First-principles data

Task: estimate the vdW-DF3-opt1 result for Mg3Zn2Sn (space group P4/mmm) (remark: doubtful).
Answer: DOS within ~0.4 eV of EF 0.337 states/eV per atom

Task: estimate the r2SCAN result for a neutral gallium monovacancy (next to 2 Ga and 6 Mn) in hexagonal Ga₅Mn₆ (space group P6₃/mmc, hexagonal) (calculated in a cell of 44 atoms).
Answer: DOS within ~0.4 eV of EF 0.594 states/eV per atom, spin polarization near the Fermi level -40.78 % and max. atomic spin moment ms 3.752 μB

Task: estimate the PBEsol+DMFT result for triclinic OsRu₂P₁₂ (space group P1, triclinic).
Answer: largest lasting magnetic moment of any d shell in the paramagnetic regime 0.049 μB and largest instantaneous d-shell magnetic moment 1.342 μB

Q: What does r2SCAN+D3(BJ)-ATM give for the (11-20) surface of ScZrSnC (space group P-6m2) (6.7 Å film)?
A: The work function Φ is 3.08 eV.

Q: What does LDA give for TiMo2Ge6 (space group C222)?
A: The DOS within ~0.4 eV of EF is 0.423 states/eV per atom.

Q: What does r2SCAN+D3(BJ) give for triclinic Zr₃GeS₂Se₆ (space group P1, triclinic) (remark: doubtful: it includes the strain energy of another functional's geometry)?
A: The ΔH_mix relative to Zr₂SSe₃ (P-1) and Ge₂SSe₃ (P-1) is 63.02 meV/atom.

Q: What does HSE06 give for a (001) slab of cubic MnSb₂ (space group Pa-3, cubic) (12.9 Å thick film) (remark: doubtful)?
A: The work function Φ is 4.17 eV.

Task: estimate the PBEsol+DMFT result for tetragonal CuAg₃Co₃Ir (space group P-4m2, tetragonal).
Answer: largest lasting magnetic moment of any d shell in the paramagnetic regime 1.732 μB and largest instantaneous d-shell magnetic moment 1.909 μB

Q: What does PBEsol+D3(BJ) give for a (010) slab of monoclinic AlGa₃BAs₅ (space group Cm, monoclinic) (7.7 Å thick film)?
A: The EA is 4.13 eV.

Task: estimate the r2SCAN+rVV10 result for a (100) slab of tetragonal AlCuBaSi₂ (space group I-4m2, tetragonal) (8.7 Å thick film).
Answer: DOS within ~0.2 eV of EF 0.310 states/eV per atom

Q: What does LDA give for a neutral copper-on-titanium antisite in trigonal Cu₄Ti₃Ge₂ (space group P31m, trigonal) (calculated in a cell of 27 atoms)?
A: The DOS within ~0.4 eV of EF is 0.577 states/eV per atom.

Q: What does r2SCAN give for TaSi2 (space group I4/mmm)?
A: The average volume per atom is 14.5 Å³/atom.
As measured, TaSi2 (P6422) has a volume of 14.47 Å³/atom (diffraction).

Q: What does r2SCAN+SOC give for a tin substitutional on aluminum (next to 8 Al and 4 Zr) in tetragonal Al₅Ti₂Zr (space group I4/mmm, tetragonal) (1-in-25 replacement)?
A: The DOS within ~0.4 eV of EF is 0.483 states/eV per atom.

Task: estimate the B3LYP result for a neutral vanadium self-interstitial in trigonal VInBaF₆ (space group P3m1, trigonal) (calculated in a cell of 27 atoms).
Answer: calculated largest energy gap near the Fermi level 1.548 eV, calculated energy gap between occupied and unoccupied states 0.415 eV, net spin magnetic moment per cell 11 μB and max. atomic spin moment ms 2.320 μB

Task: estimate the PBEsol result for a (110) slab of tetragonal In₂SbTe (space group P4/mmm, tetragonal) (12.2 Å thick film).
Answer: DOS within ~0.2 eV of EF 0.370 states/eV per atom

Q: What does HISS give for tetragonal SnGdO (space group P4/nmm, tetragonal) (remark: doubtful)?
A: The DOS within ~0.4 eV of EF is 0.170 states/eV per atom.

Task: estimate the r2SCAN+SOC result for a (110) slab of tetragonal PdTa (space group P4/nmm, tetragonal) (9.3 Å thick film).
Answer: DOS within ~0.2 eV of EF 0.781 states/eV per atom

Q: What does r2SCAN give for a (111) slab of cubic In₂Y₆N (space group Fm-3m, cubic) (22.1 Å thick film)?
A: The work function Φ is 3.58 eV.

Task: estimate the PBEsol result for trigonal ZnSiCS (space group P3m1, trigonal).
Answer: static dielectric constant κ 11.0

Task: estimate the r2SCAN result for a neutral iodine monovacancy (site 1 of 3) in orthorhombic ordered Rb₀.₈K₀.₂I (space group Immm, orthorhombic) (calculated in a cell of 30 atoms).
Answer: net spin magnetic moment per cell 1 μB and max. atomic spin moment ms 0.025 μB

Q: What does AM05 give for breyite (CaSiO3) (space group P-1)?
A: The calculated largest energy gap near the Fermi level is 4.971 eV and the calculated energy gap between occupied and unoccupied states is 4.971 eV.

Task: estimate the r2SCAN result for a neutral germanium monovacancy in cubic AlV₆Ge (space group Pm-3, cubic) (32-atom supercell, referenced to the pure elements).
Answer: E_f 4.80 eV

Q: What does PBEsol give for a neutral aluminum-on-phosphorus antisite in tetragonal Al₂InNP₂ (space group I-4m2, tetragonal) (30-atom supercell, referenced to the pure elements)?
A: The E_f is 3.32 eV.

Task: estimate the PBEsol result for a chromium substitutional on iron in tetragonal FeK₂GeTe₄ (space group I-42m, tetragonal) (1-in-4 replacement).
Answer: net spin magnetic moment per cell 14 μB and max. atomic spin moment ms 3.247 μB